First-principles data

cubic CsPbBr3 (Pm-3m); DFT-PBE; calculated smallest direct gap: 1.730 eV
HfSSe (P3m1); GW (G0W0 from PBE); calculated smallest direct gap: 2.382 eV
MoSSe, free-standing 2D crystal; HSE06@PBE; calculated smallest direct gap: 2.032 eV
tungsten telluride, free-standing 2D crystal, +0.8% uniaxial strain in its plane, at right angles to a shortest lattice vector; HSE06@PBE (remark: doubtful: the step to a band edge, which was taken from another method's bands, may not hold here); calculated smallest direct gap: 1.745 eV
GaIn2N3 (I4/mmm); PBEsol0; calculated smallest direct gap: 2.671 eV
MgCdSnO3 (P3m1); PW91; calculated smallest direct gap: 0.709 eV
Li6AsO5Cl (F-43m), +2.25% biaxial strain in the (001) plane, other dimensions held; rSCAN; calculated smallest direct gap: 4.415 eV
ordered RbBr0.5I0.5 (P4/mmm); GW (G0W0 from LDA); calculated smallest direct gap: 6.101 eV
ordered Ca0.5Sr0.5SnO3 (P4/mmm), at 3 GPa; HSE06@PBE; calculated smallest direct gap: 4.566 eV
antifluorite rubidium sulphide; GW (G0W0 from PBE); calculated smallest direct gap: 4.050 eV
BiK3O3 (P213), -2.25% biaxial strain in the (111) plane; HSE06+D3(BJ); calculated smallest direct gap: 4.480 eV
Zr2PbSrO6 (Pmm2), -2.4% uniaxial strain along [010]; DFT-PBE; calculated smallest direct gap: 3.506 eV
molybdenum(IV) selenide, free-standing 2D crystal, +3% biaxial strain in its plane; DFT-HSE06; calculated smallest direct gap: 1.564 eV
InAl5N6 (P4/mmm); DFT-PBEsol; calculated smallest direct gap: 3.429 eV
SnHfZn2O6 (R3), -1% biaxial strain in the (0001) plane; HSE06@PBE; calculated smallest direct gap: 4.625 eV
Nb2Ba4O9 (P63/m), +2.4% biaxial strain in the (0001) plane; optB88-vdW; calculated smallest direct gap: 3.599 eV
Al6AsSb5 (P3m1); DFT-PBE; calculated smallest direct gap: 0.565 eV
GeBiSb3Te7 (P3m1); GLLB-SC; calculated smallest direct gap: 0.435 eV
Ga6TeSe2S3, free-standing 2D crystal; DFT (LDA); calculated smallest direct gap: 1.752 eV
ordered W0.5Mo0.5O3 (Pmm2), -1.5% uniaxial strain along [100]; HSE06@PBE; calculated smallest direct gap: 2.426 eV
arsenic(V) fluoride (I4/m), at 0.5 GPa; PBE+D3(BJ); calculated smallest direct gap: 3.796 eV
ordered Hf0.5Zr0.5GeO4 (P2), +1% biaxial strain in the (100) plane, other dimensions held; DFT-PBE; calculated smallest direct gap: 2.838 eV
cubic perovskite lead metastannate, at 7.5 GPa; MS2; calculated smallest direct gap: 3.069 eV; vs experiment: PbSnO3 (Fd-3m) at ambient pressure: band gap 2.8 eV (powder, UV-vis diffuse reflectance)
ordered NaTa0.5Nb0.5O3 (Pmm2); HSE06@PBE; calculated smallest direct gap: 4.032 eV